Computed values

Within HSE06, O2 Pb1 in I4/m, #87 is found to have a cell volume per atom of 17.4 Å³/atom. In experiments on O2 Pb1 (P42/mnm), the volume is 13.88 Å³/atom (diffraction).

Within PBEsol, Ge2 Si1 V1 W4 in I4/mcm, #140 is found to have a cell volume per atom of 14.2 Å³/atom.

Ga14O20S in P-1 was studied in r2SCAN, where its cell volume per atom equals 10.8 Å³/atom.

Zn2ScSbO6 in R3 was studied in r2SCAN, where its cell volume per atom equals 11.1 Å³/atom.

Within r2SCAN, Ti3Pt2C2 in R-3m is found to have a cell volume per atom of 12.6 Å³/atom.

Li3 Mg4 Na1 O16 Sb4 in C2, #5 was studied in r2SCAN, where its cell volume per atom equals 11.6 Å³/atom.

TiCu2Si2 in I4/mmm was studied in r2SCAN, where its cell volume per atom equals 13.4 Å³/atom.

Within r2SCAN+rVV10, Mn1 S6 Ta3 in Cmc2₁, #36 is found to have a cell volume per atom of 19.4 Å³/atom.

Within r2SCAN+rVV10, Ge1 Li4 in I4/m, #87 is found to have a cell volume per atom of 15.5 Å³/atom.

Within r2SCAN+rVV10, CuGe3Se4 in R-3m is found to have a cell volume per atom of 23.3 Å³/atom.

Within r2SCAN, ReTcO in P63mc is found to have a cell volume per atom of 12.7 Å³/atom.

Within r2SCAN, B1 C2 Nb1 O1 Ti2 in P-3m1, #164 is found to have a cell volume per atom of 10.4 Å³/atom.

Within r2SCAN, N3 Na1 U2 in P6₃/mmc, #194 is found to have a cell volume per atom of 15.2 Å³/atom.

Within r2SCAN, Nb1 Rb1 Sb2 Si10 Ti4 Zr1 in Imm2, #44 is found to have a cell volume per atom of 17.5 Å³/atom.

Within HSE06, Ba2HfTiO6 in Fm-3m is found to have a cell volume per atom of 13.5 Å³/atom.

Bi2 N6 Zr9 in P-62m, #189 was studied in r2SCAN, where its cell volume per atom equals 16.3 Å³/atom.